Simulation summary

Formula & Symmetry & Case & measured & Method & Computed band-gap energy [eV] \\
\hline
CuYS$_{2}$ & P3m1, No. 156 & fixed YCuSe$_{2}$ cell & - & M11 & 7.59 \\
ZnCaOS & P6$_{3}$mc, No. 186 & uniaxially strained by -1.5% along [11-20] & ZnCaOS (P63mc): optical gap 4.5 eV (the peak of the host exciton's band, not its onset, at 10 K, by luminescence excitation spectroscopy, on a powder) & SCAN0 & 5.03 \\
Cu$_{2}$NbTiSi$_{4}$ & P4mm, No. 99 & - & - & r²SCAN+SOC & 0.00 \\
wolframite-type MgWO4 & P2/c & +1.12% shear strain between [100] and [010] & unstrained MgWO4 (P2/c): band gap 4.95 eV (77 K, excitation threshold of thermally stimulated luminescence) & HSE06 hybrid DFT & 4.86 \\
Rh$_{2}$LaB$_{2}$C & I4/mmm, No. 139 & fixed LaRh$_{2}$B$_{2}$N cell & - & HSE06 hybrid DFT & 0.00 \\
scheelite-type MoCaO$_{4}$ & I4$_{1}$/a, No. 88 & +2% equibiaxial strain in (001), other strain components zero & unstrained MoCaO4 (tetragonal scheelite, I41/a): band gap 3.79 eV (powder, UV-vis diffuse reflectance) & RS-DDH & 5.89 \\
In3Zn2Sn & P4/mmm & on the lattice of Mg3Zn2Sn & - & SOGGA & 0.00 \\
YFI$_{2}$ & P6$_{3}$/mmc, No. 194 & under biaxial strain of -3% in the (11-20) plane & - & DD-RSH-CAM & 4.23 \\
K$_{2}$GeCl$_{6}$ & I4/m, No. 87 & - & - & HSE06 hybrid DFT & 3.39 \\
BaZn2AlGe & Imm2 & - & - & HSE06 hybrid DFT & 0.00 \\
KSePS & Cc, No. 9 & - & - & evGW0@r²SCAN & 3.19 \\
CuNa$_{2}$RbO$_{2}$ & I4/mmm, No. 139 & - & - & HSE06 hybrid DFT & 3.34 \\
Sn$_{2}$F$_{3}$Br & Cmcm, No. 63 & fixed Sn$_{2}$F$_{3}$I cell & - & r²SCAN+SOC & 3.06 \\
Be2AsP7 & P1 & - & - & HSE06 hybrid DFT & 0.72 \\
Cd$_{3}$RuFe$_{2}$ & P4/mmm, No. 123 & - & - & HSE06 hybrid DFT & 0.00 \\
ordered PbSe$_{0.25}$Te$_{0.75}$ & P4/mmm, No. 123 & - & - & r²SCAN+rVV10 & 0.57 \\